Calculated properties

Compound & Space group & System & Method & Remark & Result & lab value \\
\hline
tetragonal Mg2CdZn2Se5 & No. 119 & - & r2SCANh & - & theoretical direct band gap 2.672 eV & - \\
trigonal Zr2TiS4Se2 & No. 156 & under uniaxial strain of +1% in the [11-20] direction & HSE06+D3 & - & theoretical direct band gap 0.749 eV; strain energy 0.797 meV per atom; tension-positive uniaxial stress 1.207 GPa & - \\
Cu2AlGaTe4 & Pc & - & r2SCANh & - & theoretical direct band gap 1.478 eV & Cu2AlGaTe4 (alloy, I-42d): band gap = 1.65 eV (film, optical absorption) \\
rhombohedral Mg3CrO6 & No. 146 & - & r2SCAN & - & theoretical direct band gap 1.052 eV & - \\
rhombohedral Ba3Sc4O9 & No. 148 & - & r2SCAN & - & theoretical direct band gap 4.212 eV & - \\
monoclinic Nb2Re2S7Te & No. 6 & - & rev-vdW-DF2 & - & theoretical direct band gap 1.131 eV & - \\
rhombohedral In4Ga3P3As4 & No. 160 & pressurized to 3 GPa & HSE06 & - & theoretical direct band gap 0.955 eV & - \\
triclinic C16H16N2Se4 & No. 2 & - & HSE06+D3(BJ) & - & theoretical direct band gap 2.098 eV & - \\
rhombohedral YAlCO & No. 166 & - & B1WC & - & theoretical direct band gap 2.046 eV & - \\
monoclinic CsAlS2 & No. 15 & using the CsAlSe2 cell parameters & SCAN & - & theoretical direct band gap 3.716 eV & - \\
orthorhombic Rb2Cu2STe & No. 38 & under uniaxial strain of -1.5% in the [010] direction & PBEsol+D3(BJ) & - & theoretical direct band gap 1.459 eV & - \\
trigonal Mg2Hg6S5Se3 & No. 156 & - & HSE06 & - & theoretical direct band gap 0.413 eV & - \\
rhombohedral SrB2S4 & No. 148 & - & PBEsol & - & theoretical direct band gap 2.771 eV & - \\
NaLi2Y3S6 & C2/m & - & r2SCAN-L & - & theoretical direct band gap 2.751 eV & - \\
alpha-tetrafluoromethane & - & - & LDA & - & theoretical direct band gap 9.110 eV & - \\
tetragonal ordered Sc0.6Ga0.4N & No. 119 & - & vdW-DF3-opt2 & - & theoretical direct band gap 2.062 eV & - \\
AgNCO & Cm & - & HSE06 & - & theoretical direct band gap 3.745 eV; hole effective mass (harmonic mean over directions) 1.431 mₑ & - \\
Ga5AlAs4Sb2 & P3m1 & - & r2SCAN0 & - & theoretical direct band gap 1.233 eV & - \\
C8H6S2 & P21/c & +2.4% shear strain between [001] and [010] & r2SCAN+D3(BJ) & - & theoretical direct band gap 2.759 eV & - \\
hexagonal Ba4Nb2O9 & No. 176 & - & LC-ωPBE & - & theoretical direct band gap 10.73 eV & - \\
rhombohedral indium(III) fluoride & No. 167 & +0.75% equibiaxial strain in (0001) & LDA & - & theoretical direct band gap 4.032 eV & unstrained InF3 (R-3c): band gap = 8.2 eV \\
tetragonal CaZrNb2O8 & No. 119 & - & HSE06 & - & theoretical direct band gap 4.813 eV; median photon energy of the optical transitions 9.702 eV & - \\
Rb2AgF5 & P4/mmm & -1.5% uniaxial strain along [100], other dimensions held & HSE06 & doubtful & theoretical direct band gap 0.419 eV & - \\
orthorhombic BeZn3SeTe3 & No. 38 & - & r2SCAN & - & theoretical direct band gap 1.628 eV & - \\